baddeleyite-type TiO₂ by r2SCANh (remark: without LO-TO splitting) → highest phonon wavenumber at q = 0 (without LO–TO splitting) 812 cm^-1; vs measured: TiO2 (rutile, P42/mnm): highest zone-centre phonon 826 cm⁻¹ (B2g, highest Raman-active mode)
La₂ZnTiO₆ in P2₁/c by HSE06 (remark: without LO-TO splitting) → highest phonon wavenumber at q = 0 (without LO–TO splitting) 712 cm^-1
Ca₂SiO₃(CN₂) in P6̄2m by PBE0 (remark: without LO-TO splitting) → highest phonon wavenumber at q = 0 (without LO–TO splitting) 2173 cm^-1
Ba₈Hf₃Zr₅O₂₄ in R3̄m by r2SCAN (remark: without LO-TO splitting) → highest phonon wavenumber at q = 0 (without LO–TO splitting) 807 cm^-1
TlYO3 in P-3c1 by r2SCAN (remark: without LO-TO splitting) → highest phonon wavenumber at q = 0 (without LO–TO splitting) 582 cm^-1
NaBa₄Be₂Zr₂B₆O₁₈ICl₂ in P4₂nm by r2SCAN (remark: without LO-TO splitting) → highest phonon wavenumber at q = 0 (without LO–TO splitting) 1393 cm^-1
LiHfO(AsO₄) in Pnma by r2SCANh (remark: without LO-TO splitting) → highest phonon wavenumber at q = 0 (without LO–TO splitting) 968 cm^-1
LiBi3S5 in C2/m by r2SCAN+rVV10 (remark: without LO-TO splitting) → highest phonon wavenumber at q = 0 (without LO–TO splitting) 366 cm^-1
NdAsSe in Amm2 by r2SCAN+rVV10 (remark: without LO-TO splitting) → highest phonon wavenumber at q = 0 (without LO–TO splitting) 220 cm^-1
LaAg₂Ti₂NbO₉ in Fmmm by r2SCANh (remark: without LO-TO splitting) → highest phonon wavenumber at q = 0 (without LO–TO splitting) 942 cm^-1
PuWO₆ in R3̄ by r2SCAN+U (remark: without LO-TO splitting) → highest phonon wavenumber at q = 0 (without LO–TO splitting) 912 cm^-1
AlCrV2O8 in P-1 by r2SCAN+U (remark: without LO-TO splitting) → highest phonon wavenumber at q = 0 (without LO–TO splitting) 959 cm^-1
Ca₂HfZrS₆ in P2₁/c by r2SCAN (remark: without LO-TO splitting) → highest phonon wavenumber at q = 0 (without LO–TO splitting) 410 cm^-1
MgHfWO₆ in R3 by r2SCAN (remark: without LO-TO splitting) → highest phonon wavenumber at q = 0 (without LO–TO splitting) 922 cm^-1
Na6Cu3Ti2GeO12 in P-1 by r2SCAN+U (remark: without LO-TO splitting) → highest phonon wavenumber at q = 0 (without LO–TO splitting) 645 cm^-1
Si₈H₃Br₃ in P6₃ by r2SCAN (remark: without LO-TO splitting) → highest phonon wavenumber at q = 0 (without LO–TO splitting) 2244 cm^-1
LiBa₃Ta₂O₅(BO₃)₂F in Amm2 by r2SCAN (remark: without LO-TO splitting) → highest phonon wavenumber at q = 0 (without LO–TO splitting) 1376 cm^-1
tetragonal PbTiO₃ by HSE06 (remark: without LO-TO splitting) → highest phonon wavenumber at q = 0 (without LO–TO splitting) 800 cm^-1; vs measured: highest zone-centre phonon 626.8 cm⁻¹ (tetragonal perovskite, ceramic, 300 K, unpolarised Raman)
GaVO₄ in C2/m by r2SCANh (remark: without LO-TO splitting) → highest phonon wavenumber at q = 0 (without LO–TO splitting) 991 cm^-1
pyrochlore Y2Hf2O7 in Fd-3m by r2SCAN (remark: without LO-TO splitting) → highest phonon wavenumber at q = 0 (without LO–TO splitting) 800 cm^-1
hambergite (Be₂(BO₃)(OH)) by r2SCAN (remark: without LO-TO splitting) → highest phonon wavenumber at q = 0 (without LO–TO splitting) 3600 cm^-1
SrLa₂O₄ in Pnma by r2SCAN (remark: without LO-TO splitting) → highest phonon wavenumber at q = 0 (without LO–TO splitting) 559 cm^-1
LuZn₃Hf₃F₂₁ in C2/c by PBE0 (remark: without LO-TO splitting) → highest phonon wavenumber at q = 0 (without LO–TO splitting) 656 cm^-1
LiBaMgGaS₄ in I4̄ by r2SCAN (remark: without LO-TO splitting) → highest phonon wavenumber at q = 0 (without LO–TO splitting) 352 cm^-1
LiAlTiO₄ in Imma by HSEsol (remark: without LO-TO splitting) → highest phonon wavenumber at q = 0 (without LO–TO splitting) 719 cm^-1
LuY(BO₃)₂ in P1̄ by r2SCAN0 (remark: without LO-TO splitting) → highest phonon wavenumber at q = 0 (without LO–TO splitting) 1451 cm^-1
Be₁₈Al₃CrO₂₄ in P3̄1m by r2SCAN+U (remark: without LO-TO splitting) → highest phonon wavenumber at q = 0 (without LO–TO splitting) 1087 cm^-1
beta-Ga₂Se₃ in Cc by r2SCANh (remark: without LO-TO splitting) → highest phonon wavenumber at q = 0 (without LO–TO splitting) 288 cm^-1
TlInS2-II in R-3m by PBEsol (remark: without LO-TO splitting) → highest phonon wavenumber at q = 0 (without LO–TO splitting) 268 cm^-1
GeSiAs2 in Pm by r2SCAN (remark: without LO-TO splitting) → highest phonon wavenumber at q = 0 (without LO–TO splitting) 511 cm^-1
CdTi₃O₇ in Cc by HSE06 (remark: without LO-TO splitting) → highest phonon wavenumber at q = 0 (without LO–TO splitting) 890 cm^-1
V₂O₅ in Fdd2 by r2SCAN (remark: without LO-TO splitting) → highest phonon wavenumber at q = 0 (without LO–TO splitting) 1070 cm^-1; vs measured: V2O5 (layered V2O5 (PDF 41-1426), Pmmn): highest zone-centre phonon 996 cm⁻¹ (powder, operando Raman spectroscopy)